trigonal barium disilicide, uniaxial strain ε = +0.8% along [112̄0] / GGA-PBEsol / atomic volume 24.7 A^3/atom [lab value: unstrained BaSi2 (P-3m1): volume = 25.20 Å³/atom (diffraction)]
CoHfF₆ (R3̄) / OFR2 (remark: doubtful: the cell isn't fully relaxed) / atomic volume 13.8 A^3/atom
FeGaAl (I4mm), at a pressure of 6 GPa / r²SCAN / atomic volume 12.1 A^3/atom
Gd₂NBi (P4/nmm) / r²SCAN / atomic volume 24.2 A^3/atom
Ru₂NiAl₃ (P4/mmm), uniaxial strain ε = -1.6% along [001] / AM05 / atomic volume 12.7 A^3/atom
Sc5SiSe4S (C2/m) / PET-OMAD-S (machine-learned potential) / atomic volume 20.9 A^3/atom
Co3Ni3Sn2 (R3m) / BEEF-vdW / atomic volume 13.3 A^3/atom
HfFe₂B₂ (I4/mmm) / LDA / atomic volume 9.8 A^3/atom
Ti₅Rh₃ (Im3̄m) / mBEEF / atomic volume 14.8 A^3/atom
titanium (R3̄m) / GFN1-xTB (tight binding) / atomic volume 18.2 A^3/atom [lab value: Ti (P63/mmc): volume = 17.66 Å³/atom (diffraction)]
Mn5Fe (Cm), -0.8% biaxial strain in the (100) plane / MEAM (force field) / atomic volume 12.3 A^3/atom
SiGe (P-4m2), +0.5% biaxial strain in the (100) plane / r2SCAN-L / atomic volume 21.5 A^3/atom